compound	space group	system	measured	theory	result
CoPt5	P-62m	(10-10) surface, 8.2 Å film	-	PET-OMat-S (machine-learned potential)	surface energy 2.05 J/m2
wurtzite GaN	-	-	volume 11.52 Å³/atom (diffraction)	r2SCAN	volume 11.4 Å³/atom
GeSb₂Te₄	No. 55	atomically thin sheet, 1-layer slab	-	LDA	calculated smallest direct gap 0.892 eV
AgCu₂Al₂	No. 127	-	-	PET-MAD-S 1.6 (machine-learned potential)	shear modulus (Hill average) 38.57 GPa; Young's modulus (Hill average) 103.2 GPa; elastic constant C11 129.9 GPa; elastic constant C12 91.93 GPa; elastic constant C13 91.56 GPa; elastic constant C33 150.2 GPa
(010) ordered Cd₀.₅Zn₀.₅O surface	No. 33	10.3 Å thick film	-	HSEsol	ionization energy 6.68 eV
Y₄IrAg₃	No. 123	-	-	PET-OMat-S (machine-learned potential)	elastic constant C44 34.93 GPa; Poisson's ratio (Hill average) 0.370
BaMgAgGa	No. 160	neutral antisite Mg on the Ba sublattice, 32-atom host supercell, chemical potentials taken from the elemental phases	-	PBEsol	formation energy 1.26 eV
MgHf₄N₅	No. 87	-	-	PBEsol	density of states within about 0.2 eV of the Fermi level 0.208 states/eV per atom; shear modulus (Hill average) 183.3 GPa; Young's modulus (Hill average) 444.7 GPa; elastic constant C11 528.2 GPa; elastic constant C12 131.8 GPa; elastic constant C13 103.5 GPa
Cs₂NaLaBr₂Cl₄	No. 139	-	-	PBEsol	highest zone-centre vibration of the computed cell 263.3 cm⁻¹
YAl₂In₃Te₆	No. 12	-	-	HSE06	calculated band gap 0.00 eV
Pt2Cu	Cmcm	(010) surface, 11.5 Å film	-	MEAM (force field)	surface energy 2.02 J/m2
K₂AuBr₅	No. 107	-	-	HSE06	calculated band gap 1.48 eV